| Compound | Symmetry | System | Method | Remark | Cell volume per atom [A^3/atom] | experiment |
|---|---|---|---|---|---|---|
| FeNiB₂ | Amm2 | -1.2% uniaxial strain parallel to [010] | LDA | - | 7.5 | - |
| δ-V2O5 | C2/c | - | BLYP | - | 10.9 | V2O5 (Pmmn): volume 12.91 Å³/atom (diffraction) |
| CuAlTe₂ | P3m1 | ε_biax = -0.5% in the (0001) plane | LDA | - | 25.9 | - |
| Co₂PtNiSi₄ | Pm | - | r2SCAN | - | 12.5 | - |
| Cd₄SSeTe₂ | Pm | - | PBE | - | 31.9 | - |
| Al2Cu | P-3m1 | -1.2% biaxial strain in the (0001) plane | PBE | - | 14.5 | unstrained Al2Cu (I4/mcm): volume 14.96 Å³/atom (diffraction) |
| Ni₄SiGe₃ | Pm | 3 GPa | PBEsol | - | 12.6 | - |
| alpha-Zn₃P₂ | - | ε_biax = -3% in the (100) plane | PBEsol | - | 17.3 | unstrained Zn3P2 (P42/nmc): volume 18.59 Å³/atom (diffraction) |
| Cs₂PtCl₆ | Fm3̄m | - | SevenNet-l3i5 (machine-learned potential) | - | 32.6 | volume 29.41 Å³/atom (diffraction) |
| rock-salt HgO | - | - | revPBE+D3(BJ) | - | 14.7 | HgO (Imm2): volume 16.13 Å³/atom (diffraction) |
| rhombohedral graphite (C) | R-3m | -1% biaxial strain in the (0001) plane | r2SCAN+rVV10 | - | 8.5 | unstrained C (R-3m): volume 8.74 Å³/atom (diffraction) |
| gray As | R3̄m | - | PBEsol | - | 20.9 | volume 21.33 Å³/atom (78 K, diffraction) |
| BaPb₂Sn₃O₉ | P4/mmm | - | SevenNet-l3i5 (machine-learned potential) | - | 14.3 | - |
| MnSe | P6₃/mmc | ε_biax = +0.5% in the (101̄0) plane | PBEsol | - | 17.8 | unstrained MnSe (P63mc): volume 24.70 Å³/atom (diffraction) |
| TaNbO5 | Pm | +1% uniaxial strain along [001] | MACE-MPA-0 (machine-learned potential) | - | 14.4 | - |
| CuScO2 | P-6m2 | - | MACE-MPA-0 (machine-learned potential) | - | 12.4 | CuScO2 (P63/mmc): volume 12.79 Å³/atom (300 K, diffraction) |
| T2-MgAl2C2 | P-3m1 | -0.8% biaxial strain in the (11-20) plane | PBEsol | - | 11.2 | unstrained MgAl2C2 (P-3m1): volume 11.49 Å³/atom (298 K, diffraction) |
| Sn3S5Se | P3m1 | - | PBE+D3(BJ) | - | 23.1 | - |
| Tl2MgZnH6 | Fm-3m | +1.6% biaxial strain in the (110) plane | PET-MAD-S 1.6 (machine-learned potential) | - | 12.6 | - |
| KY₂AgO₄ | C2/m | ε_biax = -2.4% in the (010) plane | PBEsol | - | 14.3 | - |
| YScBN₃ | Pm | - | MACE-MPA-0 (machine-learned potential) | doubtful: it relaxed to a cell whose proportions differ from the given one's by over 8% | 12.5 | - |
| MgHg₃SeTe₃ | P4/mmm | - | MACE-MPA-0 (machine-learned potential) | - | 28.0 | - |
| Bi₂RuVO₆ | P4/mmm | 4 GPa | SevenNet-l3i5 (machine-learned potential) | - | 12.1 | - |
| BeHgF3 | Pm-3m | - | r2SCAN | - | 10.6 | - |
| CsOs₂O₆ | Fd3̄m | 3 GPa | r2SCAN+D3(BJ)+SOC | - | 14.2 | - |
| NiAs-type TiSb | - | initial symmetry P63/mmc | PBE | - | 22.1 | volume 22.91 Å³/atom (diffraction) |
| Ba₄Ti₃O₁₀ | Cmce | - | PBEsol | - | 13.7 | - |
| MoPAs | Cmc2₁ | +3.6% uniaxial strain parallel to [100] | PBE | - | 16.3 | - |
| ZrWS₂Se₂ | Pm | - | PBE+D3(BJ) | - | 20.7 | - |
| B2 CoFe | Pm3̄m | 4.5 GPa | EAM (force field) | - | 11.1 | CoFe (Pm-3m) at ambient pressure: volume 11.66 Å³/atom (diffraction) |
| Mg4PI5 | P-62m | - | r2SCAN | - | 34.9 | - |
| HfNiSi₂ | Pmn2₁ | ε_biax = +1.5% in the (001) plane | PET-OMat-S (machine-learned potential) | - | 14.4 | - |